Calculated properties

Within rVV10, L21 SnTiNi2 is found to have an a-axis lattice constant of 6.152 Å. In the lab, it shows a = 6.095 Å (full-Heusler cubic, powder).
Within B3LYP, CdCl2 (R-3m) (remark: it relaxed far from the starting structure) is found to have an a-axis lattice constant of 3.953 Å and a cell parameter along the c axis of 26.648 Å. In experiments on it, a = 3.85, c = 17.46 Å (CdCl2 type).
Cs2TlAgBr6 (Fm-3m) was studied in HSE06+D3, where its a-axis lattice constant equals 11.003 Å. In the lab, Cs2TlAgBr6 (Fm-3m) shows a = 11.08 Å.
Within vdW-DF3-opt2, Fe2P-type Pt2Ge is found to have an a-axis lattice constant of 6.800 Å and a cell parameter along the c axis of 3.496 Å. In the lab, Pt2Ge (P-62m) shows a = 6.683, c = 3.527 Å (Fe2P type).
alpha-Zn3P2 was studied in r2SCAN, where its a-axis lattice constant equals 8.039 Å. When it is measured, a = 8.113, c = 11.473 Å (tetragonal).
HfPtSn (F-43m) was studied in rVV10, where its a-axis lattice constant equals 6.433 Å. Experiment gives it a = 6.31 Å (diffraction).
Within SCAN, PbCsI2Br (Pnma) is found to have an a-axis lattice constant of 8.980 Å, a lattice parameter b of 11.668 Å and a cell parameter along the c axis of 8.671 Å.
LiNaHSiB3O8 (P2_1/c) was studied in vdW-DF3-opt2, where its a-axis lattice constant equals 6.734 Å, its lattice parameter b equals 13.844 Å, its cell parameter along the c axis equals 7.657 Å and its β angle equals 124.07 degrees.